DFT results

Task: estimate the DFT-r2SCAN result for Cr1 Rh1 Sb1 (Pnma, orthorhombic).
Answer: highest magnetic moment on any atom 3.69 μ_B, saturation magnetisation μ_0M_s 0.00 T, absolute spin polarisation at the Fermi level 0.0 % and energy change from FM to the most stable non-FM ordering -44.5 meV per magnetic atom

Task: estimate the DFT-r2SCAN result for Ca2 Hf1 Sb2 Ti1 (P-4m2, tetragonal).
Answer: highest magnetic moment on any atom 1.01 μ_B, saturation magnetisation μ_0M_s 0.00 T, absolute spin polarisation at the Fermi level 0.0 % and energy change from FM to the most stable non-FM ordering -66 meV per magnetic atom

Q: What does DFT-r2SCAN give for Dy6 Ga7 Ni16 (Fm-3m, cubic) (remark: 4f moments left out)?
A: The highest magnetic moment on any atom is 0.14 μ_B, the saturation magnetisation μ_0M_s is 0.05 T, the absolute spin polarisation at the Fermi level is 5 % and the energy change from FM to the most stable non-FM ordering is 6 meV per magnetic atom.

Task: estimate the DFT-r2SCAN result for Sb1 Si1 U2 (C2/m, monoclinic) (remark: the magnetic order is undecided).
Answer: highest magnetic moment on any atom 2.50 μ_B, saturation magnetisation μ_0M_s 0.00 T, absolute spin polarisation at the Fermi level 0.0 % and energy change from FM to the most stable non-FM ordering -29.1 meV per magnetic atom

Task: estimate the r2SCAN+rVV10 result for CaCdN (P4/nmm) (remark: the magnetic order is undecided).
Answer: highest magnetic moment on any atom 0.10 μ_B, saturation magnetisation μ_0M_s 0.02 T, absolute spin polarisation at the Fermi level 12 % and energy change from FM to the most stable non-FM ordering 1 meV per magnetic atom

Measurements on As2 Cd2 Eu1 (P-3m1) find a saturation moment per atom of 1.42 μB (trigonal layered, in a saturating field, 2 K, SQUID magnetisation).
Task: estimate the r2SCAN+rVV10 result for As2 Cd2 Eu1 (P-3m1, trigonal) (remark: the magnetic order is undecided).
Answer: highest magnetic moment on any atom 6.85 μ_B, saturation magnetisation μ_0M_s 0.66 T, absolute spin polarisation at the Fermi level 61 % and energy change from FM to the most stable non-FM ordering 2 meV per magnetic atom

Task: estimate the DFT-r2SCAN result for Fe6 Ga3 Ge2 Mn3 (P4mm, tetragonal).
Answer: highest magnetic moment on any atom 3.17 μ_B, saturation magnetisation μ_0M_s 0.00 T, absolute spin polarisation at the Fermi level 0.0 % and energy change from FM to the most stable non-FM ordering -9 meV per magnetic atom

Task: estimate the DFT-r2SCAN result for Be1 Hf1 (Cmcm, orthorhombic) (remark: the magnetic order is undecided).
Answer: highest magnetic moment on any atom 0.11 μ_B, saturation magnetisation μ_0M_s 0.11 T, absolute spin polarisation at the Fermi level 28 % and energy change from FM to the most stable non-FM ordering 3 meV per magnetic atom

Task: estimate the r2SCAN+rVV10 result for Ba1 Sb1 Y1 (I4/mmm, tetragonal).
Answer: highest magnetic moment on any atom 0.38 μ_B, saturation magnetisation μ_0M_s 0.11 T, absolute spin polarisation at the Fermi level 50 % and energy change from FM to the most stable non-FM ordering 12 meV per magnetic atom

Q: What does DFT-PBE give for Ba3Ca2LaSi3 (P4/nmm)?
A: The highest magnetic moment on any atom is 0.19 μ_B, the saturation magnetisation μ_0M_s is 0.03 T, the absolute spin polarisation at the Fermi level is 74 % and the energy change from FM to the most stable non-FM ordering is 0.0 meV per magnetic atom.

Q: What does r2SCAN+rVV10 give for Cl1 Cr1 I1 (Pmmn, orthorhombic)?
A: The highest magnetic moment on any atom is 3.49 μ_B, the saturation magnetisation μ_0M_s is 0.00 T and the energy change from FM to the most stable non-FM ordering is -19 meV per magnetic atom.

Task: estimate the r2SCAN+rVV10 result for TiV2C (I4/mmm).
Answer: highest magnetic moment on any atom 0.34 μ_B, saturation magnetisation μ_0M_s 0.08 T, absolute spin polarisation at the Fermi level 0.0 % and energy change from FM to the most stable non-FM ordering 4 meV per magnetic atom

Q: What does DFT-r2SCAN give for EuRu2P2 (I4/mmm)?
A: The highest magnetic moment on any atom is 6.79 μ_B, the saturation magnetisation μ_0M_s is 0.92 T, the absolute spin polarisation at the Fermi level is 34 % and the energy change from FM to the most stable non-FM ordering is 9 meV per magnetic atom.

Task: estimate the DFT-r2SCAN result for YFeC2 (Amm2).
Answer: highest magnetic moment on any atom 1.80 μ_B, saturation magnetisation μ_0M_s 0.00 T, absolute spin polarisation at the Fermi level 0.0 % and energy change from FM to the most stable non-FM ordering -29 meV per magnetic atom

Q: What does DFT-r2SCAN give for Ac1 Be1 Ge1 (P-6m2, hexagonal)?
A: The highest magnetic moment on any atom is 0.19 μ_B, the saturation magnetisation μ_0M_s is 0.13 T, the absolute spin polarisation at the Fermi level is 31 % and the energy change from FM to the most stable non-FM ordering is 74 meV per magnetic atom.

Task: estimate the DFT-r2SCAN result for Cd2 Hg2 Np1 (C2/m, monoclinic).
Answer: highest magnetic moment on any atom 3.94 μ_B, saturation magnetisation μ_0M_s 0.00 T, absolute spin polarisation at the Fermi level 0.0 % and energy change from FM to the most stable non-FM ordering -7 meV per magnetic atom